Simulation summary

With rev-vdW-DF2, we obtain for Cu2Se3 [Cmcm, orthorhombic] an atomic volume of 21.3 Å^3/atom.
With GFN1-xTB (tight binding), we obtain for Ge8SiC7 [P3m1] (-0.8% biaxial strain in the (0001) plane) (remark: doubtful: it relaxed to a cell whose proportions differ from the given one's by over 8%) an atomic volume of 14.1 Å^3/atom.
With mBEEF, we obtain for WAu7 [Fm-3m, cubic] an atomic volume of 16.7 Å^3/atom.
With r2SCAN, we obtain for Hf4BP3 [Pm-3m, cubic] an atomic volume of 16.9 Å^3/atom.
Calculations on TiPtGe2 [Pmc21, orthorhombic] (-3% strain applied along the [010] axis) with PET-OMat-S (machine-learned potential) (remark: doubtful: it relaxed to a cell whose proportions differ from the given one's by over 8%) yield an atomic volume of 17.0 Å^3/atom.
With PET-OMat-S (machine-learned potential), we obtain for Hg4Zn4SeSTe6 [P1, triclinic] ((001)-plane biaxial strain: +3.6%) an atomic volume of 32.3 Å^3/atom.
Calculations on tetragonal BaWO4 with r2SCAN yield an atomic volume of 16.9 Å^3/atom.
With PBEsol, we obtain for PbAl2SnO6 [P4/mmm, tetragonal] an atomic volume of 10.4 Å^3/atom.
With HSE06, we obtain for CdPtSn [F-43m] an atomic volume of 21.7 Å^3/atom.
With r2SCAN, we obtain for MoW2Al6 [C222, orthorhombic] (at 6 GPa) an atomic volume of 14.7 Å^3/atom.
With PET-MAD-S 1.6 (machine-learned potential), we obtain for InTe [Fm-3m] (-2% uniaxial strain along [110]) an atomic volume of 30.1 Å^3/atom. In the lab, unstrained InTe (Fm-3m) shows a volume of 29.22 Å³/atom (diffraction).
With r2SCAN, we obtain for Sc2C2N4O [C2/c, monoclinic] an atomic volume of 10.2 Å^3/atom.
With rev-vdW-DF2, we obtain for Ta2Pt3S4Se6 [P3m1, trigonal] an atomic volume of 21.0 Å^3/atom.
Calculations on Rb2LaSbTe3S [Pm] with rVV10 yield an atomic volume of 37.6 Å^3/atom.
With PET-OMat-S+D3(BJ) (machine-learned potential), we obtain for C12H10Cl2HgN2O4 [P-1, triclinic] (at 0.5 GPa) an atomic volume of 10.9 Å^3/atom. In experiments on C12H10Cl2HgN2O4 (P-1) at ambient pressure, the volume is 11.63 Å³/atom (298 K, diffraction).
Calculations on CaBi2O6 [P-31m, trigonal] ((10-10)-plane biaxial strain: -1%) with PBEsol yield an atomic volume of 14.6 Å^3/atom.
Calculations on Cu2In2S3Te [C2, monoclinic] (at 1 GPa) with MACE-MPA-0+D3(BJ) (machine-learned potential) yield an atomic volume of 22.7 Å^3/atom.
With MACE-MPA-0 (machine-learned potential), we obtain for CaLa2Ni4Ga2 [C2/m, monoclinic] an atomic volume of 19.7 Å^3/atom.
Calculations on Zr4NO [I41md] (-1% uniaxial strain along [001]) with PBEsol yield an atomic volume of 15.6 Å^3/atom.
Calculations on C16H11IO [P1] with HSE06+D3 yield an atomic volume of 11.2 Å^3/atom.
With r2SCAN, we obtain for Ga2Te5 [I4/m, tetragonal] (+3% strain applied along the [100] axis) an atomic volume of 33.7 Å^3/atom.
With r2SCAN, we obtain for TaMoCo5Rh [P4/mmm] an atomic volume of 11.9 Å^3/atom.
Calculations on EuCo4P3 [P4/mmm, tetragonal] ((001)-plane biaxial strain: +1%) with PBEsol yield an atomic volume of 13.3 Å^3/atom.
Calculations on SnMg2F6 [P-62m] (+0.5% uniaxial strain along [0001]) with PET-OMat-S (machine-learned potential) yield an atomic volume of 14.2 Å^3/atom.
Calculations on FeRu7 [Fm-3m, cubic] with r2SCAN yield an atomic volume of 13.4 Å^3/atom.
Calculations on ordered Hf0.6Ti0.4O2 [R-3m, rhombohedral] with r2SCAN yield an atomic volume of 10.1 Å^3/atom.
With PBEsol, we obtain for CaIn2GeO6 [R3, rhombohedral] (80% unlike-species pairs, R3 ordering) an atomic volume of 11.9 Å^3/atom.
Calculations on Cs2LiLuI6 [I4/mmm] with r2SCAN yield an atomic volume of 42.3 Å^3/atom.
Calculations on AlB3N3As [P-6m2] with r²SCAN+rVV10 yield an atomic volume of 14.6 Å^3/atom.
Calculations on NbSn2S2Se4 [C2/m, monoclinic] with rev-vdW-DF2 yield an atomic volume of 24.2 Å^3/atom.
With PBEsol+U, we obtain for cubic perovskite BaMoO3 [Pm-3m] an atomic volume of 12.9 Å^3/atom.
Calculations on BaCa2GaO4F [I4/mcm, tetragonal] ((001)-plane biaxial strain: -1%) with PBEsol yield an atomic volume of 13.2 Å^3/atom.